First-principles data

| Formula | Symmetry | System | Functional | Remark | Result | experiment |
|---|---|---|---|---|---|---|
| InKTe2 | I-4m2 | - | r2SCAN meta-GGA | - | formation energy -0.84 eV per atom | - |
| ScSe2Tl | P63/mmc | - | optB88-vdW | doubtful: it includes the strain energy of another functional's geometry | formation energy -1.41 eV per atom | - |
| As2CdMgP2Sr4 | Pm | - | DFT (PBEsol) | - | formation energy -0.94 eV per atom | - |
| GePtZr | F-43m | biaxial ε∥ = -1.5%, (001) plane | LDA (VWN) | - | theoretical band gap 1.17 eV | - |
| hexagonal cadmium telluride | - | - | r2SCAN meta-GGA | - | theoretical band gap 1.21 eV | CdTe (P63mc): band gap = 1.47 eV (film, UV-Vis absorption) |
| CaScSe2 | P4/mmm | - | PET-OMAD-S (machine-learned potential) | - | volume 21.9 Å³ per atom | - |
| AsGa3Sb2 | Pmm2 | - | PET-OMat-S+D3(BJ) (machine-learned potential) | - | volume 26.8 Å³ per atom | - |
| Au2BaP4 | Fddd | - | DFT (PBEsol) | - | formation energy -0.49 eV per atom | - |
| MoSiTi | Ima2 | - | LDA (VWN) | - | density of states within about 0.2 eV of the Fermi level 0.709 states/eV per atom | - |
| AgP2PdSr2 | P-6m2 | - | r2SCAN meta-GGA | - | formation energy -1.00 eV per atom | - |
| beta-LiAl | Fd-3m | +0.75% biaxial strain in the (110) plane | BLYP | - | density of states within about 0.2 eV of the Fermi level 0.178 states/eV per atom; mean Fermi velocity 5.216 10⁵ m/s; energy relative to the unstrained cell 0.551 meV/atom; mean in-plane stress, positive in tension 0.727 GPa | - |
| Al4NbTi3 | Pm | - | r²SCAN-L | - | density of states within about 0.4 eV of the Fermi level 0.649 states/eV per atom; energy of mixing from TiAl and NbAl in the Pnma structure -5.999 meV/atom | - |
| Al3InN2P2 | Cm | - | DFT-LDA | - | density of states within about 0.2 eV of the Fermi level 0.059 states/eV per atom | - |
| HgTe2Zn | Pmc21 | - | DFT-LDA | - | volume 30.1 Å³ per atom | - |
| AlBN2 | R3m | at 3 GPa | r2SCAN meta-GGA | - | lowest optical phonon at the zone centre (negative if imaginary) 317.3 cm⁻¹; mean lattice thermal conductivity at 300 K 29.23 W/(m K); lattice thermal conductivity across the c axis at 300 K 23.62 W/(m K); mean lattice thermal conductivity at 300 K with a single isotope of each element 29.58 W/(m K) | - |
| AlGa3In2N6 | P3m1 | - | PET-MAD-S 1.6 (machine-learned potential) | - | bulk modulus 172 GPa | - |
| Ba2GaO3Br | P4/nmm | - | GW (G0W0@PBE) | - | theoretical smallest direct gap 3.503 eV | - |
| NaGaS2 | I4/mcm | - | HISS | - | volume 21.7 Å³ per atom | - |
| GaPtRh2 | P4/mmm | - | DFT (PBEsol) | - | lowest optical phonon at the zone centre (negative if imaginary) 112.6 cm⁻¹ | - |
| Ga2Ir | P-62m | - | HSE06 hybrid DFT | - | theoretical band gap 0.00 eV | - |
| VSn | I4/mmm | - | vdW-DF3-opt1 | - | density of states within about 0.4 eV of the Fermi level 0.729 states/eV per atom | - |
| AgGa3Sr | I4mm | - | HSE06 hybrid DFT | - | density of states within about 0.2 eV of the Fermi level 0.311 states/eV per atom | - |
| 1T-zirconium ditelluride | P-3m1 | [1-100] axis strained uniaxially by +3% | r²SCAN+rVV10 | - | density of states within about 0.2 eV of the Fermi level 0.199 states/eV per atom; mean Fermi velocity 3.626 10⁵ m/s | - |
| Ba2ZnSi | R3m | - | r2SCAN meta-GGA | - | volume 37.2 Å³ per atom | - |